Computed values

When Co2PdNi2 [I4/mmm] is calculated with DFT-r2SCAN, the lattice constant a is 2.544 Å, the lattice constant c is 17.94 Å, the density is 9.776 g/cm³, the mean distance to the nearest neighbour is 2.478 Å and the shortest distance between two atoms is 2.462 Å.
When BaRuRhP2 [I-4m2] is calculated with DFT-r2SCAN, the lattice constant a is 3.979 Å, the lattice constant c is 12.60 Å, the density is 6.716 g/cm³, the mean distance to the nearest neighbour is 2.544 Å and the shortest distance between two atoms is 2.325 Å.
When a Mo-for-Zr substitution in ZrNb3Fe8 [R3m] (1 in 4) is calculated with DFT-r2SCAN, the lattice constant a is 4.899 Å, the lattice constant c is 24.02 Å, the mean distance from the doped site to its 16 nearest neighbours is 2.874 Å and the change in volume per atom is -0.818 %.
When Hf substituting for Mo (site 3 of 4) in W2Mo7Pt3 [Pm] (1 in 14) is calculated with DFT-PBEsol, the lattice constant a is 5.607 Å, the lattice constant b is 3.910 Å, the lattice constant c is 8.912 Å, the mean distance from the doped site to its 12 nearest neighbours is 2.856 Å and the change in volume per atom is 1.463 %.
When Nb2VAu [P4/mmm] is calculated with DFT-r2SCAN, the lattice constant a is 3.241 Å and the lattice constant c is 6.368 Å.
When a P-for-Se substitution (next to 1 Ga and 2 In) in ordered In0.75Ga0.25Se0.5S0.5 [Cm] (1 in 6) is calculated with r2SCAN+D3(BJ), the lattice constant a is 11.56 Å, the lattice constant b is 3.933 Å, the lattice constant c is 8.624 Å, the mean distance from the doped site to its 3 nearest neighbours is 2.523 Å and the change in volume per atom is -6.677 %.
When a Ga-for-Ti substitution in L12 TiPd3 (1 in 8) is calculated with DFT-r2SCAN, the lattice constant a is 3.896 Å, the mean distance from the doped site to its 12 nearest neighbours is 2.771 Å and the change in volume per atom is -0.129 %.
We ran DFT-r2SCAN on BeGaAlSe4 [I-4] and found that its lattice constant a is 5.427 Å and its lattice constant c is 10.70 Å.
When an In-for-Zn substitution in ordered Cd0.5Hg0.25Zn0.25Te [P-42m] (1 in 4) is calculated with DFT-r2SCAN, the lattice constant a is 6.512 Å, the lattice constant c is 6.481 Å, the mean distance from the doped site to its 4 nearest neighbours is 2.891 Å and the change in volume per atom is 2.514 %.
We ran r2SCAN+rVV10 on Co substituting for Cu in LaCu2Sb2Se2O4 [I4/mmm] (1 in 8) and found that its lattice constant a is 3.853 Å, its lattice constant c is 24.67 Å, its mean distance from the doped site to its 8 nearest neighbours is 2.593 Å and its change in volume per atom is 0.252 %.
When an As-for-Te substitution (site 3 of 5) in triclinic IrTe2 [P-1] (1 in 30) is calculated with DFT-r2SCAN, the lattice constant a is 3.978 Å, the lattice constant b is 6.814 Å, the lattice constant c is 14.59 Å, the mean distance from the doped site to its 3 nearest neighbours is 2.484 Å and the change in volume per atom is -0.682 %.
We ran r2SCAN+D3(BJ) on a Be-for-B substitution (site 3 of 5) in Ga3B5N7As [R3m] (20% Be) and found that its lattice constant a is 2.781 Å, its lattice constant c is 62.76 Å, its mean distance from the doped site to its 4 nearest neighbours is 1.755 Å and its change in volume per atom is -1.412 %.
We ran DFT-r2SCAN on Re substituting for Os in Li4OsH6 [R-3c] (1 in 4) and found that its lattice constant a is 8.188 Å, its lattice constant c is 10.06 Å, its mean distance from the doped site to its 6 nearest neighbours is 1.771 Å and its change in volume per atom is -0.523 %.
We ran DFT-r2SCAN on a Bi-for-Sb substitution in NaHgPbSb [F-43m] (1 in 8) and found that its lattice constant a is 7.706 Å, its mean distance from the doped site to its 8 nearest neighbours is 3.384 Å and its change in volume per atom is 0.406 %.
When a P-for-O substitution in ZrGeO4 [I41/amd] (1 in 24) is calculated with DFT-HSE06, the lattice constant a is 6.782 Å, the lattice constant c is 6.338 Å, the mean distance from the doped site to its nearest neighbour is 2.129 Å and the change in volume per atom is 3.727 %.
When Al substituting for Si (site 1 of 3) in Zr2Co3Si5 [C2/c] (1 in 20) is calculated with DFT-r2SCAN, the lattice constant a is 11.99 Å, the lattice constant b is 9.356 Å, the lattice constant c is 5.469 Å, the mean distance from the doped site to its 4 nearest neighbours is 2.341 Å and the change in volume per atom is 0.529 %.
We ran r2SCAN+D3(BJ) on Ta2CS2 [C2/m] and found that its lattice constant a is 5.672 Å, its lattice constant b is 3.270 Å, its lattice constant c is 8.759 Å, its density is 9.174 g/cm³, its mean distance to the nearest neighbour is 2.327 Å and its mean distance from S to its 3 nearest neighbours is 2.478 Å.
We ran DFT-r2SCAN on a 2D sheet of At (remark: doubtful: the k-mesh, or the interpolation on it, may be too coarse) and found that its lattice constant a is 4.490 Å and its lattice constant b is 10.41 Å.
We ran DFT-PBEsol on a (010)-oriented slab of BeZnSe2 (about 8 Å thick ({110} on the underlying cubic axes)) and found that its lattice constant a is 3.793 Å, its lattice constant b is 5.379 Å, its mean distance to the nearest neighbour is 2.262 Å and its height between the outermost atoms is 5.909 Å.
We ran DFT-r2SCAN on MgHgCdTe3 [P3m1] and found that its lattice constant a is 4.624 Å and its lattice constant c is 22.59 Å.
When a Cu-for-Co substitution (site 1 of 5) in Ru4IrCo5 [P3m1] (5% Cu) is calculated with DFT-PBEsol, the lattice constant a is 2.630 Å, the lattice constant c is 20.36 Å, the mean distance from the doped site to its 12 nearest neighbours is 2.573 Å and the change in volume per atom is 0.266 %.
When WTiO4 [P21] is calculated with DFT-r2SCAN, the lattice constant a is 4.876 Å, the lattice constant b is 4.764 Å, the lattice constant c is 5.254 Å, the density is 8.257 g/cm³, the mean distance to the nearest neighbour is 1.974 Å and the β of the conventional cell is 102.9 °.
When YTe2 [C2/m] is calculated with DFT-r2SCAN, the lattice constant a is 7.360 Å, the lattice constant b is 14.52 Å, the lattice constant c is 4.235 Å, the density is 6.158 g/cm³, the mean distance to the nearest neighbour is 3.032 Å and the mean distance from Y to its 8 nearest neighbours is 3.201 Å.
In experiments on Fe2CoSi (F-43m), a = 5.64 Å (polycrystal, 295 K, powder X-ray diffraction). When inverse Heusler Fe2CoSi [F-43m] is calculated with DFT-r2SCAN, the lattice constant a is 5.566 Å.
When Sr2GaSbP [P21/m] is calculated with DFT-r2SCAN, the lattice constant a is 7.392 Å, the lattice constant b is 4.445 Å, the lattice constant c is 9.711 Å, the density is 4.341 g/cm³, the mean distance to the nearest neighbour is 2.633 Å and the β of the conventional cell is 107.5 °.
When Ba3Ti2O6 [I4/mmm] is calculated with DFT-r2SCAN, the lattice constant a is 3.988 Å and the lattice constant c is 21.73 Å.
We ran DFT-r2SCAN on a Sr-for-Ca substitution in CaPd4Bi2 [P42/mnm] (1 in 4) and found that its lattice constant a is 8.182 Å, its lattice constant c is 4.371 Å, its mean distance from the doped site to its 18 nearest neighbours is 3.565 Å and its change in volume per atom is 0.771 %.
We ran DFT-r2SCAN on an Ag-for-Cd substitution in ordered Cd0.4Zn0.6O [Imm2] (1 in 6) and found that its lattice constant a is 3.291 Å, its lattice constant b is 16.63 Å, its lattice constant c is 4.868 Å, its mean distance from the doped site to its 4 nearest neighbours is 2.220 Å and its change in volume per atom is -0.565 %.
We ran DFT-r2SCAN on Ti5Co2 [P-1] and found that its lattice constant a is 5.576 Å, its lattice constant b is 5.617 Å and its lattice constant c is 7.371 Å.
We ran DFT-r2SCAN on Ag2ZnSnS2Te2 [Fmm2] and found that its lattice constant a is 8.092 Å, its lattice constant b is 8.621 Å and its lattice constant c is 12.51 Å.
We ran DFT-r2SCAN on ZrAuIn [F-43m] and found that its lattice constant a is 6.469 Å, its density is 9.888 g/cm³, its mean distance to the nearest neighbour is 2.801 Å and its mean distance from Au to its 8 nearest neighbours is 2.801 Å.
When Pd3Cu5 [Cmmm] is calculated with DFT-r2SCAN, the lattice constant a is 6.929 Å, the lattice constant b is 7.705 Å and the lattice constant c is 3.852 Å.